Calculated properties

CdAlS2Cl [P2/m, monoclinic] by WC → volume 22.3 Å³ per atom
CsCl-type ScRu, +3% biaxial strain in the (111) plane by GGA-PBE → calculated bandgap 0.00 eV
KIn2CP [P4mm, tetragonal] by TPSS → volume 26.0 Å³ per atom
TiO2 (titanium oxide) [Fm-3m, cubic], on the lattice of ZrO2 by r2SCAN meta-GGA → electron band mass 1.09 m0 [experimental value: unstrained TiO2 (anatase, I41/amd): electron mass 1 m_e (smallest effective mass, slightly oxygen-deficient)]
BaSrTi2O6 (barium strontium titanium oxide) [Fm-3m, cubic], -3% uniaxial strain along [111] by GGA-PBE → electron band mass 0.53 m0
Ti7V [P-6m2] by GGA-PBE → density of states within about 0.2 eV of the Fermi energy 1.377 states/eV per atom
AlInN2 (aluminum indium nitride) [P3m1, trigonal] by MACE-MPA-0+D3(BJ) (machine-learned potential) → elastic stiffness constant C44 61.20 GPa, Poisson's ratio νH in the Hill approximation 0.295, Vickers hardness HV from an empirical formula 11.50 GPa, polycrystalline longitudinal elastic wave velocity vl 6.917 km/s, S-wave velocity of the polycrystalline material 3.728 km/s, Debye temperature derived from elastic moduli 528.7 K
InGaN2 [P3m1] by PBE0@PBE → calculated direct gap Eg,dir 1.999 eV [experimental value: In0.5Ga0.5N (alloy, wurtzite, P63mc): band gap 1.75 eV (film, 295 K, optical absorption)]
Zn3GeSSe2Te [Pm, monoclinic] by optB86b-vdW → heat of formation -0.47 eV atom⁻¹
In3GaSe3S [P3m1, trigonal], +2.4% biaxial strain in the (0001) plane, other dimensions held by PET-OMat-S+D3(BJ) (machine-learned potential) → lowest Γ-point phonon frequency excluding acoustic modes (imaginary reported as negative) 17.35 1/cm
Ta2O5 (tantalum oxide) [C2/m, monoclinic], -1% biaxial strain in the (100) plane by optB86b-vdW → calculated bandgap 3.18 eV [experimental value: Ta2O5 (phase not stated): band gap 4.0 eV (n-type)]
Zn2SSe [P3m1, trigonal], P3m1 order with 12% unlike pairs by GGA-PBEsol → volume 20.8 Å³ per atom
alpha-quartz GeO2 [P3221] by HSE03 → calculated direct gap Eg,dir 5.105 eV [experimental value: band gap 6.6 eV (hexagonal, quartz type)]
Rb3CuO2 (rubidium copper oxide) [R-3c, rhombohedral], +0.75% shear strain between [0001] and [11-20] by PBE+rVV10L → calculated bandgap 1.36 eV
Al2B2N3P [Pmm2, orthorhombic], at 1 GPa by rev-vdW-DF2 → cell length a 3.003 Å, b 6.078 Å, c lattice constant 5.343 Å, mass density 2.530 g/cm³, average nearest-neighbor distance 1.605 Å, shortest Al–neighbor distance in the first coordination shell 1.720 Å
PdRuCo8 intermetallic [P2/m, monoclinic], -1% biaxial strain in the (010) plane by r2SCAN meta-GGA → density of states within about 0.2 eV of the Fermi energy 0.805 states/eV per atom, spin polarization around the Fermi energy -54.30 %, largest local magnetic moment (spin contribution) 2.021 Bohr magnetons
MgCd3Se2Te2 [P3m1, trigonal] by GGA-PBEsol → cell length a 4.424 Å, c lattice constant 28.88 Å, mass density 5.257 g/cm³, average nearest-neighbor distance 2.685 Å
Pb2ZrSnO6 (lead zirconium tin oxide) [Amm2, orthorhombic], at 6 GPa by GGA-PBEsol → volume 13.5 Å³ per atom
Li2TaNbO6 (lithium tantalum niobium oxide) [R-3, rhombohedral] by GGA-PBE → elastic stiffness constant C33 275.6 GPa, elastic stiffness constant C44 110.9 GPa, Poisson's ratio νH in the Hill approximation 0.220, polycrystalline longitudinal elastic wave velocity vl 6.840 km/s, S-wave velocity of the polycrystalline material 4.097 km/s, Debye temperature derived from elastic moduli 609.5 K
SrLaZnTaO6 [F-43m, cubic] by GGA-PBE → calculated direct gap Eg,dir 2.715 eV
LiAlSn2As4 (lithium aluminum tin arsenide) [I-4, tetragonal], at 3 GPa by GGA-PBE → cell length a 5.808 Å, c lattice constant 11.80 Å, mass density 4.765 g/cm³, average nearest-neighbor distance 2.475 Å
Sc2InAlO6 [R3], +1% biaxial strain in the (0001) plane by SCAN → calculated direct gap Eg,dir 3.789 eV
Co2PtNiSi4 [Pm] by PET-OMat-S (machine-learned potential) → lowest Γ-point phonon frequency excluding acoustic modes (imaginary reported as negative) 109.4 1/cm
Sb2Te3, freestanding sheet, +1% uniaxial strain in its plane, at right angles to a shortest lattice vector by PET-OMAD-S (machine-learned potential) → elastic strain energy 0.164 meV/atom, σ2D (uniaxial, tensile positive) 0.121 N/m